Boltzmann equation in the hybrid HSE06, with Y's mass set to 140.9 predicts that YZnPO in R-3m, no. 166 (temperature: 300, mass of: Y, mass: 140.9) has an average κ_L at 300 K (HSE06 BTE, one element's mass modified) of 7.09 W/(m·K), a maximum directional κ_lat at T = 300 K from the phonon BTE with HSE06 force constants and an artificial mass for one element of 8.14 W/(m·K), a lattice thermal conductivity along the least conductive direction at 300 K (BTE, HSE06, atomic mass of one element changed) of 4.99 W/(m·K), a ratio of maximum to minimum directional lattice thermal conductivity at 300 K from the Boltzmann transport equation with HSE06 and a modified atomic mass for one element of 1.63, an average isotopically pure lattice thermal conductivity at 300 K (BTE, HSE06, atomic mass of one element changed) of 7.20 W/(m·K) and a mean relative phonon linewidth at 300 K (BTE, HSE06, one element's mass changed) of 2.02 %. r2SCAN gives the (10-12) facet of ErZnAl in P6_3/mmc, no. 194 a workfunction of 3.61 eV. HSE06, on the structure from r2SCAN, of the electrons alone, at long wavelengths predicts that TiSn2O6 in P4_2/mnm, no. 136 has an optical birefringence from the HSE06 hybrid functional of 0.125 and an index of refraction calculated with HSE06 of 2.121. G₀W₀@r2SCAN predicts that In3S4 in Fd-3m has a Fermi-level band narrowing in r2SCAN-based single-shot GW of -8 %, an occupied band width W_occ (G0W0 starting from r²SCAN) of 2.08 eV and a quasiparticle residue Z_F at the Fermi surface in G₀W₀ starting from r2SCAN of 0.678. r2SCAN+rVV10 gives AgGaTeS in Cc a formation energy from the elements of -0.43 eV/atom. r2SCAN gives GaCr4Se8 in F-43m, no. 216 a magnetic moment per atom of 0.85 μB per atom. r2SCAN+rVV10 gives wurtz-stannite Cu2CdSiSe4 a formation energy from the elements of -0.46 eV/atom. r2SCAN+rVV10 predicts that CuBe2GaTe4 in I-42m, no. 121 has a mean atomic volume of 24.6 Å3/atom. r2SCAN with the coupling to phonons gives Li2Cu7Ga3 in I4/mmm a linear specific heat coefficient at the r2SCAN level of 10.22 mJ/(mol K²). r2SCAN predicts that Cu2AlBS4 in I-4, no. 82 has a formation energy from the elements of -0.70 eV/atom. r2SCAN predicts that TaMnPd6 in P4/mmm, no. 123 has a width of the hyperbolic energy window of 0.00 eV, a CIELAB chroma C*_ab of 2, a color coordinate L* of 84, an a* (CIE 1976 L*a*b*) of -2, a b* value of 1 and a smallest principal value of ħω_p of 2.47 eV. derived from displacements and Berry phases for the dielectric response (r2SCAN+U) gives MgMnF5 in P-1, no. 2 a lowest IR-active phonon frequency of 100 1/cm. r2SCAN gives D022 HfAl3 in I4/mmm, no. 139 a current spin polarization (I_maj − I_min)/(I_maj + I_min) of 0.00 %, an ω_p,min over all directions of 4.76 eV, a plasma frequency maximized over polarization directions of 5.17 eV, a ρλ product of 15.2 10⁻¹⁶ Ω m², a best-axis ρλ product of 14.8 10⁻¹⁶ Ω m² and a resistivity × electron MFP, worst axis of 16.0 10⁻¹⁶ Ω m². r2SCAN+rVV10 predicts that Cs2GeTe3 in C2/m, no. 12 has a compression modulus of 11 GPa. Boltzmann equation in r2SCAN+U predicts that CuCrO4 in P-1, no. 2 has an off-diagonal share of the phonon thermal conductivity at 300 K in an r2SCAN+U BTE calculation of 6.34 % and a r2SCAN+U BTE mode-averaged phonon linewidth normalized by frequency at 300 K of 2.33 %. r2SCAN predicts that Zn2Ti5N3 in R-3m, no. 166 has a magnetic moment per atom of 0.00 μB per atom. r2SCAN gives Zn4BeS5 in I-4m2, no. 119 a calculated electronic band gap of 3.09 eV. r2SCAN+rVV10 predicts that CuIn5Te8 in C2, no. 5 has a mean atomic volume of 34.0 Å3/atom. r2SCAN with independent particles and HSE06's gap, where absorption reaches 1 per μm gives alpha-Bi2O3 (remark: by direct transitions alone, 0.15 eV above the indirect gap) a threshold energy hν for an absorption coefficient of 1 per micron of 3.72 eV. DD-r2SCANH gives DyNbO4 in I41/amd (remark: 4f levels left out) a calculated electronic band gap of 6.91 eV. Experimentally, DyNbO4 (monoclinic fergusonite, C2/c) has a band gap of 4.93 eV (powder, UV-vis diffuse reflectance). r2SCAN, quasi-harmonic to first order gives LiAgO in I4/mmm a mean linear thermal expansion coefficient at 300 K from r2SCAN of 13.5 ppm/°C, a r²SCAN mean coefficient of linear thermal expansion (CLTE) between 300 and 1000 K of 16.3 ppm/°C, a thermodynamic Gruneisen parameter γ_th at T = 300 K from the r2SCAN meta-GGA of 1.09 and an isochoric temperature derivative of pressure at 300 K from r2SCAN of 2.75 MPa/K. an optimally tuned hybrid (PBE-based, with a spin-orbit correction) predicts that ZnHfO3 in R-3c, no. 167 has a calculated optimally tuned hybrid-functional separation between the lowest direct gap and the fundamental gap of 0.00 eV. r2SCAN, with independent particles gives 1T-TiS2 an optical constant k of the film at 248 nm of 2.37 and a n (film, λ = 248 nm) of 2.26. r2SCAN gives CuTaO3 in C2/m, no. 12 a D_calc of 7.07 g/cc, an energy above the lowest-energy combination of other phases of 42 meV/atom and a cohesive energy per atom of 6.35 eV/atom.